DFT results

With SevenNet-l3i5 (machine-learned potential), we obtain for Ag2 Al1 Cu1 (Pmm2, #25) a volume of 15.7 Å³/atom.

Calculations on Nb1 S2 (P3̄m1, #164) (+1% isotropic strain within the (0001) plane) with GFN1-xTB (tight binding) yield a volume of 15.5 Å³/atom.

Calculations on Se1 Te3 V1 W1 (P3m1, #156) with rev-vdW-DF2 yield a volume of 24.0 Å³/atom.

Calculations on Al1 Fe1 La2 O6 (I4/m, #87) (+1.5% isotropic strain within the (110) plane) with GGA-PBE (remark: doubtful: the cells may be in different spin or electronic states, so their differences needn't come from the stated change) yield a volume of 11.8 Å³/atom.

Calculations on TaNbC2 (P4/mmm) with r²SCAN yield a volume of 11.2 Å³/atom.

With r²SCAN, we obtain for BaPbSr2Hf4O12 (I4/mmm) (+1% biaxial strain in the (001) plane) a volume of 14.2 Å³/atom.

Calculations on ordered Ga₀.₅Al₀.₅Sb (P4̄m2, #115) (-3% isotropic strain within the (001) plane) with GGA-PBE yield a volume of 29.1 Å³/atom.

Calculations on As1 Au1 F4 (Cmmm, #65) with PET-MAD-S 1.6+D3(BJ) (machine-learned potential) yield a volume of 16.1 Å³/atom.

Calculations on Fe1 Hf1 O6 Sr2 (Fm3̄m, #225) (-0.8% isotropic strain within the (001) plane) with SevenNet-0 (machine-learned potential) yield a volume of 13.0 Å³/atom.

With rev-vdW-DF2, we obtain for Ti (P6/mmm) a volume of 16.8 Å³/atom. In the lab, Ti (P63/mmc) shows a volume of 17.66 Å³/atom (diffraction).

Calculations on 4H-ZnS (P63mc) (started as P63mc (form 1)) with optB88-vdW yield a volume of 20.1 Å³/atom. In the lab, ZnS (P63mc) shows a volume of 19.81 Å³/atom (4-layer polytype, diffraction).

Calculations on C1 Mo1 S1 Zr1 (P6̄m2, #187) (P6̄m2-ordered, unlike-pair fraction 100%) with PET-MAD-S 1.6 (machine-learned potential) yield a volume of 14.1 Å³/atom.